We ran DFT (PBEsol) on CaCu5-type Pt5Sr (-1.2% (10-10) biaxial strain) and found that its theoretical bandgap is 0.0 eV.

We ran DFT (r2SCAN) on monoclinic AgAuRb2Te2 (C2/m) and found that its average Te-site bond length (2 nearest neighbors) is 2.644 Å.

When hexagonal ordered Mo0.75W0.25N (P-6m2) ([11-20] axis strained uniaxially by -0.8%) is calculated with hybrid DFT (HSE06), the theoretical bandgap is 0.0 eV.

When Cd3N (P-6m2) is calculated with r²SCAN-L, the cell volume per atom is 18 Å3/atom.

We ran PET-OMat-S (machine-learned potential) on trigonal AlGa2PAs2 (P3m1) (+1.5% (0001) biaxial strain) and found that its E_strain is 4.926 meV/atom and its average in-plane normal stress (+ tensile, − compressive) is 2.237 GPa.

When cubic ordered Hf0.5Ti0.5Zn (Fm-3m) is calculated with rSCAN, the cell volume per atom is 16 Å3/atom.

When unstrained CrB2 (P6/mmm) is measured, the band gap is 0 eV (a metal, no gap). When AlB2-type chromium diboride (P6/mmm) (sheared by +2.25% between the [1-100] and [11-20] axes) is calculated with HISS, the theoretical bandgap is 0.0 eV.

We ran DFT (PBEsol) on monoclinic GaRbCl3 (C2/m) and found that its ΘD (elastic) is 105.4 K.

We ran DFT (r2SCAN) on hexagonal AcNaSbH (P-6m2) ([0001] axis strained uniaxially by -1%) and found that its theoretical bandgap is 1.0 eV.

We ran DFT (PBEsol) on monoclinic IrAlLi2O4 (P2/m) (-2% (100) biaxial strain) and found that its cell volume per atom is 9 Å3/atom.

We ran v2-sregTM on trigonal PbCoRuO6 (P312) (at 6 GPa) and found that its density of states within about 0.2 eV of the Fermi energy is 0.450 states/eV per atom, its spin polarisation near the Fermi level is 25.84 % and its highest spin magnetic moment among all atomic sites is 1.617 μB.

We ran DFT (PBEsol) on orthorhombic CuLa (Pnma) and found that its cell volume per atom is 23 Å3/atom.